According to PET-OMat-S (machine-learned potential), ordered Ge$_{0.5}$Si$_{2.5}$N$_{4}$ (R-3m, #166) has an average volume per atom of 8.7 A^3/atom.
At the SevenNet-l3i5 (machine-learned potential) level, layered perovskite Sr$_{2}$MoO$_{4}$ (pressure: 12 GPa) shows an average volume per atom of 13.8 A^3/atom.
According to BLYP, VMn2Hf (Fm-3m) (remark: doubtful) has an average volume per atom of 14.3 A^3/atom.
At the vdW-DF-cx level, rocksalt TaC shows an average volume per atom of 11.1 A^3/atom. As measured, it has a volume of 11.04 Å³/atom (diffraction).
According to TPSS, InN (F-43m) has an average volume per atom of 16.0 A^3/atom. As measured, InN (P63mc) has a volume of 15.39 Å³/atom (diffraction).
According to SevenNet-l3i5 (machine-learned potential), Pd$_{2}$NiSi$_{6}$ (Immm, #71) has an average volume per atom of 15.2 A^3/atom.
According to PET-OMat-S (machine-learned potential), HfNb$_{4}$C$_{2}$N$_{3}$ (R3m, #160) ((0001) plane strained biaxially by +0.8%) has an average volume per atom of 11.5 A^3/atom.
At the LDA level, GaSb-I (+1% [110] uniaxial strain) shows an average volume per atom of 27.7 A^3/atom.
According to PBE, zinc-blende BeS (F-43m) has an average volume per atom of 14.5 A^3/atom.
According to r2SCAN+D3(BJ), ordered Hf$_{0.6}$Zr$_{0.4}$S$_{0.6}$Se$_{1.4}$ (P3m1, #156) ((0001) plane strained biaxially by -0.75%) has an average volume per atom of 24.2 A^3/atom.
According to PBE, ordered Hf$_{0.75}$Ti$_{0.25}$C (P4/mmm, #123) has an average volume per atom of 12.0 A^3/atom.
According to GFN1-xTB (tight binding), In$_{6}$P$_{5}$As (C222, #21) has an average volume per atom of 26.8 A^3/atom.
According to PBEsol, RhSn (P2$_{1}$3, #198) (+1% [110] uniaxial strain) (remark: doubtful: the pseudopotential, basis or grid may have caused an error) has an average volume per atom of 17.9 A^3/atom. When unstrained RhSn (P213) is measured, the volume is 16.92 Å³/atom (diffraction).
According to PBEsol, Ta$_{2}$NbPSe$_{10}$ (Pmm2, #25) has an average volume per atom of 25.1 A^3/atom.
At the MACE-MPA-0 (machine-learned potential) level, Cr$_{3}$O$_{4}$ (Fd-3m, #227) (pressure: 8 GPa) shows an average volume per atom of 10.7 A^3/atom.
At the LDA level, Ge2SbInTe5 (P3m1) shows an average volume per atom of 28.2 A^3/atom.
At the BLYP level, GeSi$_{2}$O$_{6}$ (C222, #21) (pressure: 4 GPa) shows an average volume per atom of 14.6 A^3/atom.
At the PBEsol level, In2GaAlAs4 (Pmm2) (+2.4% biaxial strain in the (010) plane) shows an average volume per atom of 26.3 A^3/atom.
At the PBE level, ordered Cu$_{2}$Sb$_{0.5}$As$_{0.5}$ (P4mm, #99) ((001) plane strained biaxially by +1.5%) shows an average volume per atom of 15.8 A^3/atom.
At the PET-MAD-S 1.6 (machine-learned potential) level, ordered Zr$_{0.25}$Ti$_{0.75}$Si$_{2}$ (Amm2, #38) shows an average volume per atom of 14.8 A^3/atom.
According to MACE-MPA-0 (machine-learned potential), Ag$_{3}$Zn$_{3}$CdSn (Pmm2, #25) ((100) plane strained biaxially by -1.6%) has an average volume per atom of 19.1 A^3/atom.
According to MACE-MPA-0 (machine-learned potential), Ru$_{2}$CoNiAl$_{4}$ (Cmmm, #65) ((001) plane strained biaxially by -2%) has an average volume per atom of 12.5 A^3/atom.
At the r²SCAN level, rocksalt KBr (pressure: 3 GPa) shows an average volume per atom of 31.5 A^3/atom. Measurements on KBr (Fm-3m) at ambient pressure find a volume of 35.69 Å³/atom (diffraction).
According to PET-MAD-S 1.6 (machine-learned potential), chalcopyrite CuGaTe$_{2}$ (-0.75% [001] uniaxial strain) has an average volume per atom of 27.4 A^3/atom.
At the MACE-MPA-0+D3(BJ) (machine-learned potential) level, ordered MoS$_{0.5}$SeTe$_{0.5}$ (P3m1, #156) shows an average volume per atom of 20.5 A^3/atom.
According to PET-OMat-S (machine-learned potential), Ni$_{2}$InSb (Pmma, #51) (-1% [001] uniaxial strain) has an average volume per atom of 17.4 A^3/atom.
At the LDA level, Si2GeSn (P-4m2) shows an average volume per atom of 23.8 A^3/atom.
At the PET-OMAD-S (machine-learned potential) level, BaPtP (P213) (+3% uniaxial strain along [111]) shows an average volume per atom of 23.2 A^3/atom.
At the rev-vdW-DF2 level, NiO (Fm-3m) (+0.75% biaxial strain in the (001) plane) (remark: not the ground state) shows an average volume per atom of 9.0 A^3/atom. Measurements on unstrained NiO (Fm-3m) find a volume of 9.11 Å³/atom (diffraction).
At the PBEsol level, ordered W$_{0.875}$Mo$_{0.125}$ (P-4m2, #115) (-3% [110] uniaxial strain) shows an average volume per atom of 15.8 A^3/atom.
According to optB88-vdW, Zr$_{5}$WN$_{6}$ (C2/m, #12) has an average volume per atom of 11.9 A^3/atom.
According to PBEsol, SrCd3F8 (Pm-3m) (at 4 GPa) has an average volume per atom of 13.3 A^3/atom.